According to MACE-MPA-0 (machine-learned potential), Pt2RuNiSi4 in Pm (remark: without LO-TO splitting) has a highest optical phonon frequency at Γ of 391 1/cm.
According to PET-MAD-S 1.6 (machine-learned potential), BaBiO2Cl in Cmcm (remark: without LO-TO splitting) has a highest optical phonon frequency at Γ of 555 1/cm.
At the PET-OMat-S (machine-learned potential) level, RhNiCuAl3 in P4mm (remark: without LO-TO splitting) shows a highest optical phonon frequency at Γ of 354 1/cm.
At the DFT (PBEsol) level, Ba2ZrTiO6 in P4mm (-2% biaxial strain in the (110) plane) (remark: without LO-TO splitting) shows a highest optical phonon frequency at Γ of 782 1/cm.
At the Stillinger-Weber (force field) level, CdHgZn2S4 in P3m1 (remark: without LO-TO splitting) shows a highest optical phonon frequency at Γ of 449 1/cm.
According to MACE-MPA-0 (machine-learned potential), CoPtFe2 in P2/m (remark: without LO-TO splitting) has a highest optical phonon frequency at Γ of 229 1/cm.
At the DFT (PBE) level, CuPt-ordered Ga2PAs in R3m (remark: without LO-TO splitting) shows a highest optical phonon frequency at Γ of 337 1/cm.
According to DFT (PBEsol), Li8SnO6 in R-3 (remark: without LO-TO splitting) has a highest optical phonon frequency at Γ of 633 1/cm.
According to DFT (PBEsol), Al2AsSb in R3m (ε_biax = +2.4% in the (10-10) plane) (remark: without LO-TO splitting) has a highest optical phonon frequency at Γ of 338 1/cm.
At the rigid-ion Morse (force field) level, tetragonal barium titanate in P4mm (remark: doubtful; without LO-TO splitting) shows a highest optical phonon frequency at Γ of 644 1/cm. Measurements on it find a highest zone-centre phonon of 520 cm⁻¹ (tetragonal perovskite, powder, 300 K, Raman spectroscopy).
According to Stillinger-Weber (force field), Cd5S3Se2 in R3m (remark: without LO-TO splitting) has a highest optical phonon frequency at Γ of 370 1/cm.
At the PET-MAD-S 1.6 (machine-learned potential) level, Ge4P2BrI in Cm (remark: without LO-TO splitting) shows a highest optical phonon frequency at Γ of 282 1/cm.
At the SevenNet-0 (machine-learned potential) level, La2CuS4 in I4/mmm (remark: without LO-TO splitting) shows a highest optical phonon frequency at Γ of 413 1/cm.
At the MACE-MPA-0 (machine-learned potential) level, SnSiC2 in P-4m2 (ε_biax = +1.5% in the (110) plane) (remark: without LO-TO splitting) shows a highest optical phonon frequency at Γ of 623 1/cm.
At the DFT (PBEsol) level, Na3Cl2Br in P-6m2 (ε_biax = +3% in the (0001) plane) (remark: without LO-TO splitting) shows a highest optical phonon frequency at Γ of 230 1/cm.
According to PET-MAD-S 1.6 (machine-learned potential), cubic LaAlO3 in Pm-3m (-2% biaxial strain in the (001) plane) (remark: without LO-TO splitting) has a highest optical phonon frequency at Γ of 730 1/cm.